First-principles data

HSE06 gives AgSc4Zr (P4/mmm) (+2.4% biaxial strain in the (001) plane) a volume of 24 Å³/atom.
r2SCAN+D3(BJ) predicts that ISe2 (C2/m) has a volume of 32 Å³/atom.
rMS-RPBEl predicts that BiLiMgPt (F-43m) has a volume of 18 Å³/atom.
rev-vdW-DF2 predicts that MoS3Se3TiZr (R3) has a volume of 21 Å³/atom.
SevenNet-l3i5 (machine-learned potential) gives FeO4Y2 (I4/mmm) a volume of 13 Å³/atom.
PBEsol gives Pb2CdSnTe4 (R3m) (at 0.5 GPa) a volume of 31 Å³/atom.
r2SCAN gives MgSn4N5 (Immm) a volume of 13 Å³/atom.
Experimentally, C14H9I (Pnma) at ambient pressure has a volume of 11.48 Å³/atom (293 K, diffraction). r2SCAN+D3(BJ) predicts that C14H9I (Pnma) (at 1.5 GPa) has a volume of 10 Å³/atom.